hexagonal MgPd2Ga (P63/mmc, No. 194) was studied in DFT (PBEsol), where its electron-phonon resistivity at 300 K equals 9 micro-ohm cm.
BiGaTeO6 (P312) was studied in r2SCAN meta-GGA, where its lowest optical phonon frequency at Γ (imaginary shown as negative) equals 102.1 cm^-1, its relative permittivity ε_r (electronic contribution, averaged over directions) equals 4.659, its polarization-averaged long-wavelength refractive index equals 2.158 and its refractive index difference n_e − n_o equals 0.014.
Within optB88-vdW, ZnNi2Sb (Fm-3m) (remark: without LO-TO splitting) is found to have a highest Γ-point phonon frequency of 159 cm^-1.
HfAs2O6F2 (P-3m1) (on the lattice of HfP2O6F2) was studied in RS-DDH, where its computed smallest direct gap equals 7.962 eV.
SrV2O6 (C2/m) (at 2 GPa) was studied in DFT (PBEsol), where its cell volume per atom equals 13 A^3/atom. When SrV2O6 (Pnma) at ambient pressure is measured, the volume is 12.49 Å³/atom (diffraction).
monoclinic Rb4K4SeS3 (Pm, No. 6) was studied in MACE-MPA-0 (machine-learned potential), where its ΔE_f equals -1.0 eV per atom.
Within DFT-LDA, hexagonal TiAg2 (P6/mmm, No. 191) is found to have a Debye temperature (elastic) of 300.3 K.
tetragonal CaLa2AlO (P4/mmm, No. 123) was studied in SCAN+rVV10, where its ΔE_f equals -1.5 eV per atom.
monoclinic LuWO4 (P2/c, No. 13) (10 GPa) was studied in PET-OMAD-S (machine-learned potential), where its cell volume per atom equals 11 A^3/atom.
Within TM, tetragonal RhCoPd2As2 (P-4m2, No. 115) is found to have a density of states N(E) averaged over approximately E_F ± 0.2 eV of 0.183 states/eV per atom.
cubic BaCaAuSb (F-43m, No. 216) was studied in PET-OMAD-S (machine-learned potential), where its ΔE_f equals -0.9 eV per atom.
Within DFT-LDA, AlAsO4 (Cmmm) is found to have a lowest optical phonon frequency at Γ (imaginary shown as negative) of 159.8 cm^-1.
Within r²SCAN+rVV10, rhombohedral In5NAs4 (R3m, No. 160) is found to have a ΔE_f of -0.2 eV per atom.
MgLa2Y (P4mm) (+0.8% biaxial strain in the (001) plane) was studied in r2SCAN meta-GGA, where its lattice strain perpendicular to the (001) planes equals -1.140 %.
Within DFT (PBEsol), MnV3P2 (I4mm) is found to have a lowest optical phonon frequency at Γ (imaginary shown as negative) of 164.1 cm^-1.
Within DFT (PBEsol), tetragonal LuGa2Ge2 (I4/mmm, No. 139) is found to have a density of states N(E) averaged over approximately E_F ± 0.2 eV of 0.395 states/eV per atom, a Drude plasma energy ħω_p averaged over directions of 7.582 eV, a Drude ħω_p (ab-plane component) of 8.755 eV, a Drude plasma energy ħω_p along the c axis of 4.378 eV, a direction-averaged ρλ of 9.292 10⁻¹⁶ Ω m² and a ρ_0λ within the basal plane of 7.288 10⁻¹⁶ Ω m².
Within SG4, monoclinic Be2Zn2TeS3 (Pm, No. 6) is found to have a static dielectric constant of 9.
Within r2SCAN meta-GGA, tetragonal LaFeGe3 (I4mm, No. 107) is found to have a lowest optical phonon frequency at Γ (imaginary shown as negative) of 99.05 cm^-1.
Within PET-OMat-S (machine-learned potential), AlW2Mo5 (I4/mmm) is found to have a cell volume per atom of 16 A^3/atom.
orthorhombic B4PAs2Sb (Pmm2, No. 25) was studied in DFT-LDA, where its hole effective mass m_h* harmonically averaged over directions equals 0.249 m₀.
trigonal HfTiPtS6 (P3m1, No. 156) was studied in r²SCAN+rVV10, where its cell volume per atom equals 20 A^3/atom.
Within PBEsol+D4, tetragonal CsK2OI (P4/mmm, No. 123) is found to have a cell volume per atom of 32 A^3/atom.
Within HSE06 hybrid DFT, rhombohedral Be2Zn2Se3Te (R3m, No. 160) is found to have a ΔE_f of -0.7 eV per atom.
Within SevenNet-0 (machine-learned potential), tetragonal FeRu3Al4 (P4/mmm, No. 123) (lattice parameters set to FeNi3Al4 values) is found to have a lowest optical phonon frequency at Γ (imaginary shown as negative) of 92.77 cm^-1.
Within r2SCAN meta-GGA, Y2Ni2Ga (Immm) is found to have a density of states N(E) averaged over approximately E_F ± 0.2 eV of 0.627 states/eV per atom.
WCo2Ni (I4/mmm) was studied in SevenNet-0 (machine-learned potential), where its bulk modulus K equals 240 GPa.
orthorhombic ScGaAl2N4 (Pmm2, No. 25) (biaxially strained by -1% in the (001) plane) was studied in DFT (PBEsol), where its cell volume per atom equals 11 A^3/atom.
Within PET-OMat-S+D3(BJ) (machine-learned potential), cubic Ca6GeO8 (Fm-3m, No. 225) (remark: without LO-TO splitting) is found to have a highest Γ-point phonon frequency of 514 cm^-1.
SnSe2 (R-3m) was studied in rVV10, where its lowest optical phonon frequency at Γ (imaginary shown as negative) equals 93.98 cm^-1.
trigonal Ti2SnS3Se3 (P3m1, No. 156) (lattice parameters set to Hf2SnS3Se3 values) was studied in r²SCAN+D3(BJ), where its computed smallest direct gap equals 0.227 eV.
Within DFT (PBEsol), Nb2PdPt5 (C222) is found to have a cell volume per atom of 15 A^3/atom.
trigonal Mg2ZnO3 (P3m1, No. 156) was studied in DFT (PBEsol), where its cell volume per atom equals 12 A^3/atom.